Crystal  Space group  Case  Functional  Remark  Result  measured
CaPdNi3B  P6/mmm  Al substituting for B, 1 in 6  r²SCAN  -  a-axis lattice constant 5.074 angstrom; cell length c 7.207 angstrom; mean distance between the dopant and its 6 nearest neighbours 2.238 angstrom; atomic volume change ΔΩ/Ω_0 2.555 %  -
hexagonal CuSiY  No. 187  Vac_Si (q = 0), 36-atom supercell, referenced to the pure elements  PET-MAD-S 1.6 (machine-learned potential)  -  formation energy E_f 2.57 eV  -
anti-ReO3 Cu3N  -  Si_N, dopant: Si, 11.1%  PBEsol  doubtful: the moment doesn't fit the electron count, so bands are partly filled on this k-mesh  total spin moment per cell 0.556 Bohr magnetons; maximum atom-resolved spin moment 0.073 Bohr magnetons  -
NaReF6  Fm-3m  -  SevenNet-0 (machine-learned potential)  without LO-TO splitting  maximum zone-center phonon frequency (no LO-TO splitting) 634 1/cm  -
monoclinic FNaO4SZn  No. 15  Cl_O (site 2 of 2), substitution level 1/16  r²SCAN  -  total spin moment per cell 1 Bohr magnetons; maximum atom-resolved spin moment 0.208 Bohr magnetons  -
cubic AgCl6Te  No. 225  -  PET-MAD-S 1.6 (machine-learned potential)  -  G_Hill 8.51 GPa; Hill-averaged Young's modulus 23.51 GPa; c11 56.37 GPa; c12 21.57 GPa; c44 5.03 GPa; maximum phonon frequency at Γ (simulation cell) 278.9 1/cm  -
monoclinic Mo2Se3Te  No. 12  -  HISS+SOC  -  theoretical min. direct gap 1.529 eV; reciprocal of the direction-averaged inverse hole effective mass 0.988 m₀  Mo2Se3Te (alloy, P63/mmc): optical gap = 1.42 eV (1 layer, photoluminescence peak)
orthorhombic O4TiV(010) surface  No. 44  9.4-Å-thick slab  HSE06  -  magnetic moment 0.17 μB per atom  -
Ir8In  I4/mmm  Ni substituting for Ir (next to 2 In and 10 Ir), 1 in 24  r²SCAN  -  substitution energy -0.14 eV  -
FeNi2  P-62m  (10-10) surface, 17.6 Å film  MS-PBEl  doubtful: it includes the strain energy of another functional's geometry  E_surf 2.21 J/m^2  -
trigonal O5Sc2Zn2(10-10) surface  No. 164  11.0-Å-thick slab  r2SCAN+D3(BJ)-ATM  -  theoretical min. direct gap 2.686 eV  -
Ni4Pt5  -  thin film exposing the (001) face, approximately 8 Å thick, {210} in cubic notation, with copper replacing the outermost nickel  LDA  -  electronic density of states near the Fermi level (within about 0.2 eV) 1.532 states/eV per atom; spin polarisation near the Fermi level -26.24 %; maximum atom-resolved spin moment 0.556 Bohr magnetons  -
tetragonal F6MgRa2(100) surface  No. 139  4.1-Å-thick slab  r²SCAN  -  E_surf 0.47 J/m^2  -
Sc4RhPd2Au  R-3m  (10-10) surface, 4.0 Å film  HSE06  -  WF 3.23 eV  -
Sr3Ta2TiO9  P-3m1  N substituting for O (next to 2 Ta), 11.1% N  HISS  -  electronic density of states near the Fermi level (within about 0.4 eV) 0.157 states/eV per atom  -
tetragonal Cl2Cs2F2Pb(100) surface  No. 139  9.7-Å-thick slab  r2SCAN+SOC  -  theoretical band gap 3.72 eV  -
hexagonal STi  No. 194  F_S, substitution level 1/18  r²SCAN  -  electronic density of states near the Fermi level (within about 0.4 eV) 0.671 states/eV per atom  -
Co2MgNb  -  thin film exposing the (110) face, ~9 Å thick, outermost Co replaced by Rh  PBEsol  -  theoretical band gap 0.00 eV  -
Ti2VC  P63/mmc  -  OFR2  doubtful: the cell's symmetry or starting geometry may have kept it from a lower structure  electronic density of states near the Fermi level (within about 0.4 eV) 1.002 states/eV per atom  -
orthorhombic K3NbSe2Te2(110) surface  No. 42  12.1-Å-thick slab  r2SCAN+D3(BJ)  -  E_surf 0.30 J/m^2  -
monoclinic BrHORb2(010) surface  No. 11  4.4-Å-thick slab  LDA  -  theoretical band gap 3.12 eV  -
monoclinic AlAs2Ga5PSb3  No. 8  -  HSE06  -  enthalpy of mixing ΔH_mix from the Cm end members Ga6PAs2Sb3 and Al6PAs2Sb3 9.519 meV/atom  -
tetragonal Ga3NiRh2  No. 123  -  MACE-MPA-0 (machine-learned potential)  without LO-TO splitting  maximum zone-center phonon frequency (no LO-TO splitting) 212 1/cm  -
α-CTa2(11-20) surface  -  4.6-Å-thick slab  r²SCAN  -  electronic density of states near the Fermi level (within about 0.2 eV) 0.733 states/eV per atom  -